DFT results

PET-OMAD-S+D3(BJ) (machine-learned potential) predicts that the (11-20) surface of Li4SrAs2 [R-3m] (8.7 Å film) has a surface formation energy of 1.19 J/m². r2SCAN gives orthorhombic Al1 Ga1 Ir1 Zr1 [Cmc21] a mass density of 9.406 g/cm³, a mean nearest-neighbor separation of 2.586 angstrom, a unit-cell parameter a of 4.188 angstrom, a cell length b of 9.734 angstrom, a c-axis lattice parameter of 6.586 angstrom and an avg. distance from Ga to its 12 NNs of 2.893 angstrom. r2SCAN predicts that the (100) face of tetragonal Fe1 Ni3 [P4/nmm] (t_film = 3.7 Å) has a magnetic moment per atom of 1.38 Bohr magnetons per atom. r2SCAN+D3(BJ)-ATM gives cubic ordered Mg0.75Cd0.25Se [P-43m] a volume of 26.6 Å³ per atom. LDA predicts that NiSbO2 [C2221] has a DOS within ~0.4 eV of EF of 0.286 states/eV per atom, a spin polarization ratio near the Fermi energy of -79.64 % and a largest local spin magnetic moment μ_spin of 0.864 Bohr magnetons. rVV10 gives Se substituting for Te (site 3 of 3) in Mo2V2S5Te3 [Cm] (1 in 6) a substitution energy E_sub of -0.80 eV. HSE06 predicts that Cl incorporated on the S sublattice in a sheet of O6 S2 Sr1 (12.5% Cl substitution) has a vertical height h between the lowest and highest atoms of 3.630 angstrom, a doped-site bond distance d_avg, averaged over the 3 nearest neighbours of 1.474 angstrom and a change in the in-plane area per atom of -2.181 %. SG4 predicts that the (001) surface of CdSnGe2O6 [C2/c] (7.9 Å film) has a calculated band-gap energy of 1.45 eV. r2SCAN gives a (100) film of V1 W1 (thickness ≈ 8 Å, Ti substituted for the outermost V) an electron work function of 3.92 eV. PET-OMAD-S (machine-learned potential) predicts that vanadium incorporated on the W sublattice (next to 8 W) in tetragonal Ta4 W5 [I4/mmm] (sublattice concentration 1/15) has a substitution energy E_sub of 0.09 eV. r2SCAN predicts that N incorporated on the O sublattice in trigonal Ba1 O1 S1 Zn1 [P3m1] (sublattice concentration 1/9) has a unit-cell parameter a of 4.024 angstrom, a c-axis lattice parameter of 6.139 angstrom, an average nearest-neighbor distance at the doped site of 1.898 angstrom and a change in cell volume per atom of 0.372 %. HSE06 predicts that the (010) surface of SrLaAgSTe2 [Cmcm] (14.4 Å film) has a calculated band-gap energy of 1.77 eV. PBEsol predicts that tetragonal Ag8 Y1 [I4/mmm] has a bulk modulus of 103 GPa. r2SCAN gives the (110) face of monoclinic N1 Sr1 [C2/m] (t_film = 9.0 Å) a mean nearest-neighbor separation of 2.084 angstrom, a separation of the film's two opposite outermost atomic planes of 8.347 angstrom and a smallest interatomic separation of 1.184 angstrom. r2SCAN gives orthorhombic Al1 Fe3 [Cmcm] a DOS within ~0.4 eV of EF of 0.551 states/eV per atom, a spin polarization ratio near the Fermi energy of -43.31 % and a largest local spin magnetic moment μ_spin of 2.467 Bohr magnetons. Experiment gives Al1 Fe3 (Fm-3m) an ordered moment of 2.2 μB (for Fe, Fe site with eight Fe neighbours). r2SCAN gives a neutral Ca vacancy in monoclinic Ca2 Li1 O6 Ru1 [P21/c] (40-atom supercell) an average outward relaxation of the first-neighbor shell around the defect of 0.064 angstrom and a maximum atomic displacement in the host lattice of 0.139 angstrom. r2SCAN predicts that the (010) face of monoclinic Be1 Cd1 Hg1 Te3 [Cm] (t_film = 10.9 Å) has an E_vac − E_CBM of 3.71 eV. r2SCAN+SOC predicts that the (110) face of tetragonal Nb1 Sc2 Zn1 [P4/mmm] (t_film = 6.5 Å) has a DOS within ~0.2 eV of EF of 0.984 states/eV per atom. r2SCAN predicts that a (100) film of Au1 In3 (thickness ≈ 10 Å, Ag substituted for the outermost In) (remark: doubtful: the cells may differ in a second way, such as a distortion that only some of them made, so their differences needn't come from the stated change) has a DOS within ~0.2 eV of EF of 0.465 states/eV per atom. HSE06 predicts that monoclinic ordered Cd0.2Hg0.2Mg0.6Se [Cm] has a median of the energy distribution of optical transitions of 6.202 eV. DD-RSH-CAM predicts that Re incorporated on the Cu sublattice in tetragonal Ba1 Cu2 O2 [I41/amd] (12.5% Re substitution) has a calculated largest energy gap near the Fermi level of 2.085 eV and a calculated E_gap (HOMO-LUMO) of 2.085 eV. r2SCAN predicts that a neutral Cd vacancy in CdO [Pm-3n] (24-atom cell) has an average outward relaxation of the first-neighbor shell around the defect of 0.317 angstrom and a maximum atomic displacement in the host lattice of 0.323 angstrom. BEEF-vdW predicts that Zn substituting for Nb in fergusonite LaNbO4 [C2/c] (1 in 4) has a calculated largest energy gap near the Fermi level of 3.054 eV and a calculated E_gap (HOMO-LUMO) of 0.000 eV. Experiment gives undoped LaNbO4 (monoclinic fergusonite, C2/c) a band gap of 4.35 eV (powder, UV-vis diffuse reflectance). PET-OMat-S+D3(BJ) (machine-learned potential) predicts that monoclinic Bi1 Cd7 Se8 [Cm] (closely spaced dopants) (remark: doubtful: the cell's symmetry or starting geometry may have kept it from a lower structure) has a pair association energy (negative favors association) of 0.261 eV. PBEsol+U predicts that Ga incorporated on the Zn sublattice (site 2 of 4) in monoclinic ordered Hg0.5Zn0.5S0.75Te0.25 [Pm] (sublattice concentration 1/8) has a calculated E_gap (HOMO-LUMO) of 0.000 eV. PBEsol predicts that Ga substituting for S (site 2 of 3) in V5S8 [C2/m] (3.12% Ga) has a DOS within ~0.4 eV of EF of 0.656 states/eV per atom, a spin polarization ratio near the Fermi energy of 14.71 %, a total spin moment ms of the cell of 5.169 Bohr magnetons and a largest local spin magnetic moment μ_spin of 1.434 Bohr magnetons. PBEsol0 gives the neutral O self-interstitial in cubic Ni2 O7 Y2 [Fd-3m] (44-atom supercell) a calculated largest energy gap near the Fermi level of 2.359 eV and a calculated E_gap (HOMO-LUMO) of 2.359 eV. HISS predicts that MgTiN2 [R-3m] has a calculated band-gap energy of 1.81 eV. PBEsol gives monoclinic Ge1 H3 Rb1 [P21/m] a static εr of 7.0. HSEsol gives tetragonal Bi1 In1 Sn1 [I4mm] a calculated band-gap energy of 0.00 eV. HISS predicts that the (100) face of tetragonal Ga2 Sc1 Zn2 [I4/mmm] (t_film = 3.9 Å) has a DOS within ~0.2 eV of EF of 0.257 states/eV per atom. PBEsol predicts that the (001) surface of Ge5Si [P21/m] (9.7 Å film, hydrogen-capped) has a γ (relative to bulk and molecular H2) of 0.218 J/m².